compound; symmetry; case; functional; remark; volume [Å³ per atom]; measured
BeZn3Cd6S2Te8; P1; -; MACE-MPA-0 (machine-learned potential); -; 31; -
Sc5Sb4S; I4/mmm; -; PET-OMat-S (machine-learned potential); -; 24; -
YCoGa5; P4/mmm; -; PET-OMat-S (machine-learned potential); -; 17; -
C2H2N2O; Pnma; external pressure of 4 GPa; MACE-MPA-0+D3(BJ) (machine-learned potential); doubtful: it relaxed to a cell whose proportions differ from the given one's by over 8%; 10; -
HfSi3C4; P-43m; Imm2 chemical order, 50% hetero-pairs; PBEsol; -; 12; -
AuZnInSe3; P1; -; PET-OMAD-S (machine-learned potential); -; 25; -
WCoPt2; P4/mmm; -; PBEsol; not the ground state; 14; -
YZrGe; I4/mmm; -; PET-MAD-S 1.6 (machine-learned potential); -; 23; -
KInBa2Br6; R3; -; PET-OMAD-S (machine-learned potential); -; 41; -
C12H4I4O2S4; P-1; -; vdW-DF2; -; 18; volume 17.76 Å³/atom (300 K, diffraction)
Ti12HfIn3; Imm2; -; PET-MAD-S 1.6 (machine-learned potential); -; 18; -
TaTi4S6Se4; P3m1; -; r²SCAN+rVV10; -; 20; -
Cu5Al3; P3m1; -; LDA; -; 12; -
VRu3; Imm2; -; PBEsol; -; 13; -
Sc3TiP2; P63/mmc; at 6 GPa; PBEsol; -; 18; -
antifluorite Mg2Ge; Fm-3m; -; PBEsol; -; 21; -